Calculated properties

PET-MAD-S 1.6 (machine-learned potential) run on CdZn2S3 (P3m1), ε_biax = +2.4% in the (0001) plane finished: average volume per atom = 22.1 Å3/atom
PBEsol run on La2OSe2 (P21/c), ε_biax = -0.8% in the (001) plane finished: first-shell La bond distance (max.) = 2.425 angstrom, perpendicular strain ε⊥ along the (001) normal = 0.678 %
PBEsol run on RhCu3 (Cmme) finished: first-shell Cu bond distance (max.) = 3.097 angstrom
PBEsol run on Cs2Se (P63/mmc) finished: compression modulus = 16 GPa
SevenNet-l3i5 (machine-learned potential) run on Al3As2Sb (Imm2), ε_biax = +2% in the (001) plane finished: total energy per atom referenced to zero strain = 5.076 meV/atom, avg. in-plane stress (+ = tension) = 1.541 GPa
GLLB-SC run on 2H delafossite CuGaO2, ε_biax = -0.8% in the (0001) plane finished: calculated Eg = 1.90 eV; vs experimental value: unstrained CuGaO2 (phase not stated): optical gap 3.6 eV (direct absorption edge, at F and L points)
PBE run on WS3 (Pm-3m) finished: average volume per atom = 25.7 Å3/atom
PBE+D3 run on B2NP (Cm), +1.2% uniaxial strain along [001] finished: total energy per atom referenced to zero strain = 1.775 meV/atom, uniaxial stress (+ tensile, − compressive) = 4.792 GPa
PW91 run on BaAuTeF (P4/nmm) finished: hole effective mass mh* harmonically averaged over directions = 0.389 mₑ
BLYP run on cubic BaFeO3, spin-polarized, FM finished: average volume per atom = 13.0 Å3/atom; vs experimental value: BaFeO3 (R3m): volume 13.08 Å³/atom (293 K, diffraction)
LDA run on RbZnF3 (Pm-3m) finished: average volume per atom = 13.1 Å3/atom; vs experimental value: RbZnF3 (P63/mmc): volume 14.50 Å³/atom (diffraction)
optB88-vdW run on MnNiAs2 (P-3m1), -3.6% biaxial strain in the (0001) plane (remark: not the ground state) finished: DOS near EF (about ±0.2 eV) = 0.533 states/eV per atom, mean Fermi velocity ⟨vF⟩ = 4.793 10⁵ m/s, electron spin polarization in an energy window around EF = -23.93 %, highest spin moment of any atom = 2.317 Bohr magnetons
PBE run on ordered Hf0.5Zr0.5O2 (P-4m2), under uniaxial strain of +3% in the [001] direction (remark: doubtful) finished: hole effective mass mh* harmonically averaged over directions = 1.317 mₑ
PBEsol run on Y2Al3N5 (R-3m) finished: theoretical density = 5.112 g/cm³, mean nearest-neighbor separation = 2.163 angstrom, unit-cell edge length a = 3.127 angstrom, c = 37.83 angstrom, mean distance between the aluminum site and the 6 closest atoms = 2.128 angstrom
r2SCAN run on ordered Hf0.5Ti0.5GeSi (C2) finished: average volume per atom = 15.9 Å3/atom
MACE-MPA-0 (machine-learned potential) run on Mn2Ni5 (Immm) (remark: without LO-TO splitting) finished: highest Γ-point phonon frequency = 238 cm-1
PBE run on brunogeierite (GeFe2O4), under uniaxial strain of +0.8% in the [111] direction finished: average volume per atom = 10.8 Å3/atom; vs experimental value: unstrained GeFe2O4 (Fd-3m): volume 10.63 Å³/atom (diffraction)
PBEsol run on BaSrTi2O6 (R3m), +1% biaxial strain in the (0001) plane finished: perpendicular strain ε⊥ along the (0001) normal = -0.413 %
AM05 run on C14 YMg2 finished: DOS near EF (about ±0.4 eV) = 1.121 states/eV per atom
PBEsol run on Ta6GeSi (Pm-3), +1% biaxial strain in the (110) plane finished: average volume per atom = 16.7 Å3/atom
PBEsol run on ordered Hf0.5Zr0.25Ti0.25O2 (Pmm2), at 4.5 GPa finished: calculated lowest direct bandgap = 2.873 eV
r2SCAN run on CsRbO (F-43m) finished: formation energy from the elements = -1.07 eV/atom
PBEsol run on Co2Ni2PbGe (P3m1), at 5 GPa finished: average volume per atom = 12.6 Å3/atom
PBE+U run on RhFeO3 (Pnma) finished: unit-cell edge length a = 5.226 angstrom, cell length b = 7.718 angstrom, c = 5.100 angstrom